First-principles data

compound & symmetry & system & theory & remark & result & experimental value \\
\hline
orthorhombic Li3VO4 (trilithium vanadate) & Pmn2_1, orthorhombic & pressure: 12 GPa & DFT-PBEsol & - & lattice constant a 6.395 Å; lattice constant b 5.464 Å; lattice constant c 4.007 Å; density 3.220 g/cm³; mean distance to the nearest neighbour 1.777 Å; shortest distance from V to its first shell of neighbours 1.715 Å & Li3VO4 (Pmn21): a = 6.326, b = 5.446, c = 4.947 Å (diffraction, on the paper's own axes) \\
monoclinic Se4SnW & P2/m, monoclinic & pressure: 3 GPa & rev-vdW-DF2 & doubtful & lattice constant a 5.568 Å; change in volume -6.470 % & - \\
YInAlN3 & P4mm & at 3 GPa & DFT-PBEsol & - & lattice constant a 3.277 Å; lattice constant c 13.27 Å; density 6.357 g/cm³; mean distance to the nearest neighbour 2.130 Å; shortest distance from N to its first shell of neighbours 2.025 Å; longest distance from N to its first shell of neighbours 2.578 Å & - \\
rhombohedral CuF6Sn & R-3, rhombohedral & - & DFT-PBEsol & - & lattice constant a 5.183 Å; lattice constant c 13.86 Å; density 4.576 g/cm³; mean distance to the nearest neighbour 1.993 Å; shortest distance from Sn to its first shell of neighbours 1.992 Å; longest distance from Sn to its first shell of neighbours 1.992 Å & a = 5.13, c = 13.82 Å (LiSbF6 type) \\